Simulation summary

Calculations on ZrSi2C3 (#186) with SevenNet-0 (machine-learned potential) yield an E_form of -0.13 eV atom⁻¹.
With DFT (r2SCAN), we obtain for CuBiCl4 (R-3m) (remark: doubtful) a reciprocal of the direction-averaged inverse hole effective mass of 1.852 m0.
With DFT (PBE), we obtain for ordered Ta0.6Nb0.4C (#166) ((0001)-plane biaxial strain: +1%, cell clamped out of plane) a density of electronic states g(E) within roughly 0.2 eV on either side of the Fermi level of 0.357 states/eV per atom, an E_strained − E_unstrained of 5.191 meV atom⁻¹ and a half-trace of the in-plane stress tensor (compression negative) of 7.167 GPa.
With DFT (r2SCAN), we obtain for bcc W a mean atomic volume of 16.0 Å³/atom. In experiments on it, the volume is 15.85 Å³/atom (diffraction).
Calculations on Sr2TiMnO6 (#225) with DFT (LDA) yield a maximum local spin moment of 2.494 Bohr magnetons.
With DFT (r2SCAN), we obtain for YScO3 (#167) (under 1.5 GPa) a unit-cell edge length a of 5.635 Å, a c of 13.54 Å, a calculated density of 4.866 g/cm^3, a mean NN distance of 2.100 Å, a minimum distance from O to its nearest neighbors of 2.080 Å and a longest O bond length in the first coordination shell of 2.180 Å. Experimentally, YScO3 (perovskite, Pnma) at ambient pressure has a density of 4.931 g/cm³ (from unit-cell volume).
With DFT (PBEsol), we obtain for NaCl-type LaN a mean atomic volume of 18.1 Å³/atom. When it is measured, the volume is 18.50 Å³/atom (diffraction).
Calculations on Sr2ZrPbO6 (#123) with DFT (LDA) yield an E_form of -2.83 eV atom⁻¹.
With MACE-MPA-0 (machine-learned potential), we obtain for Hf5Si4N (R-3m) an E_form of -0.71 eV atom⁻¹.
Calculations on Pb4C3Ge (#38) with rev-vdW-DF2 yield a density of electronic states g(E) within roughly 0.2 eV on either side of the Fermi level of 0.188 states/eV per atom.
Calculations on GaAl2P3 (#36) (ordered Cmc21 structure with 33% unlike-atom pairs) with MS2 (remark: doubtful: it includes the strain energy of another functional's geometry) yield an E − E(Cm ordering) of -0.096 meV atom⁻¹.
With RPBE, we obtain for Au4SnSb (R3) a density of electronic states g(E) within roughly 0.2 eV on either side of the Fermi level of 0.393 states/eV per atom.